Nb4CP2N (space group P-3m1) by PET-OMat-S (machine-learned potential) => formation energy -0.82 eV per atom
Ir2ZnGe (space group Fm-3m) by rSCAN => formation energy -0.22 eV per atom
MgCdZn2TeSe3 (space group Cm) by DFT-PBEsol => formation energy -0.69 eV per atom
NaCl-type magnesium telluride by PET-OMAD-S+D3(BJ) (machine-learned potential) => formation energy -0.84 eV per atom [lab value: MgTe (wurtzite (B4), P63mc): formation enthalpy -208 kJ/mol (298 K)]
ScCuAg2 (space group P4mm) by SevenNet-0 (machine-learned potential) => formation energy -0.16 eV per atom
HfZr2 (space group P6/mmm) by DFT-PBEsol => formation energy -0.04 eV per atom
Ru4PtAl5 (space group P4/mmm) by optB88-vdW (remark: doubtful: it includes the strain energy of another functional's geometry) => formation energy -0.72 eV per atom
HfTiW4 (space group F-43m) by RPA@r2SCAN => formation energy -0.01 eV per atom
La2W2O9 (space group P-1) by DFT-PBEsol => formation energy -2.85 eV per atom [lab value: formation enthalpy -3707 kJ/mol]
BaRuNiO6 (space group P312) by DFT-PBEsol => formation energy -1.37 eV per atom
ZnGe (space group Cmc21) by DFT-HSE06 (remark: doubtful: it includes the strain energy of another functional's geometry) => formation energy 0.26 eV per atom
Zr4AgAl3 (space group Pmmm) by DFT-PBEsol => formation energy -0.36 eV per atom
MgAg2GeS4 (space group P-42m) by DFT-r2SCAN => formation energy -0.64 eV per atom
ZrSn2Te6 (space group C2/m) by DFT (LDA) => formation energy -0.34 eV per atom
AgTlSTe (space group I212121) by DFT-r2SCAN => formation energy -0.18 eV per atom
Fr2Rb3KH6 (space group Cm) by r2SCAN+rVV10 => formation energy -0.26 eV per atom
MoPt2-type VPt2 by r2SCAN+rVV10 => formation energy -0.60 eV per atom [lab value: formation enthalpy -111.6 kJ/mol (direct synthesis calorimetry at 1473 K)]
Cu3Ir4Ge2 (space group P-3m1) by DFT-r2SCAN => formation energy -0.04 eV per atom
SrPdZn2 (space group R3m) by TM (remark: doubtful: it includes the strain energy of another functional's geometry) => formation energy -0.34 eV per atom
lutetium pyrosilicate (space group P21/c) by SevenNet-0 (machine-learned potential) => formation energy -3.32 eV per atom
CoCuSn4 (space group P4/mmm) by PET-OMat-S (machine-learned potential) => formation energy -0.02 eV per atom
Hf2NSe (space group R3m) by MACE-MPA-0 (machine-learned potential) => formation energy -1.39 eV per atom
hexagonal antiperovskite Ba3NBi by DFT-HSE06 => formation energy -0.91 eV per atom
La2Al3Ge (space group Pmm2) by r2SCAN+D3(BJ) => formation energy -0.67 eV per atom
La6N4SeS (space group C2/m) by DFT-PBEsol => formation energy -1.65 eV per atom
Li2SiS3 (space group Imm2) by DFT-r2SCAN => formation energy -1.20 eV per atom
Pt2CuAl (space group P4/mmm) by TPSS => formation energy -0.70 eV per atom
SrAlSiP3 (space group P21) by PET-OMAD-S (machine-learned potential) => formation energy -0.59 eV per atom
InGaAl2N3As (space group Pm) by DFT-PBEsol => formation energy -0.38 eV per atom
Ti2TaSn (space group Cmcm) by AM05 (remark: doubtful: it includes the strain energy of another functional's geometry) => formation energy -0.32 eV per atom
TaRuPtCu (space group Pmmm) by DFT-PBEsol => formation energy -0.39 eV per atom
Sc2TeSe3 (space group P1) by PET-OMat-S (machine-learned potential) => formation energy -1.26 eV per atom